Calculated properties

Compound & Space group & Functional & Remark & Result & experiment \\
\hline
CdCoO2 & P4/mmm & PET-OMat-S (machine-learned potential) & not the ground state & shear modulus (Hill average) 50.16 GPa; Young's modulus (Hill average) 134.7 GPa; elastic constant C11 213.1 GPa; elastic constant C12 105.5 GPa; elastic constant C13 111.5 GPa; elastic constant C33 203.0 GPa & - \\
alpha-bismuth selenide & - & PBEsol+D3 & - & volume 27.1 Å³/atom & volume = 28.38 Å³/atom (diffraction) \\